{"formula": "InScN2", "sg": "P4/mmm", "xc": "rev-vdW-DF2", "remark": "doubtful: it includes the strain energy of another functional's geometry", "formation energy [eV/atom]": -0.9}
{"formula": "NbYSe4", "sg": "P2/m", "xc": "PBE+D3(BJ)", "formation energy [eV/atom]": -1.1}
{"formula": "SnMg2SiO6", "sg": "R3", "xc": "GGA-PBEsol", "remark": "doubtful: it includes the strain energy of another functional's geometry", "formation energy [eV/atom]": -2.4}
{"formula": "Zr2HfCN2", "sg": "Imm2", "xc": "GGA-PBEsol", "formation energy [eV/atom]": -1.7}
{"formula": "VTa3Se8", "sg": "C2/m", "xc": "MACE-MPA-0 (machine-learned potential)", "remark": "doubtful: it includes the strain energy of another functional's geometry", "formation energy [eV/atom]": -0.8}
{"formula": "AlGaB2N4", "sg": "P3m1", "xc": "r²SCAN", "remark": "doubtful: it includes the strain energy of another functional's geometry", "formation energy [eV/atom]": -0.8}
{"formula": "γ-AlH3", "xc": "revPBE+D3(BJ)", "formation energy [eV/atom]": 0.0, "experiment": "formation enthalpy -7.1 kJ/mol (powder, DSC)"}
{"formula": "FeTiCl6", "sg": "R3", "case": "two-dimensional crystal, 1 layer", "xc": "rev-vdW-DF2", "formation energy [eV/atom]": -1.3}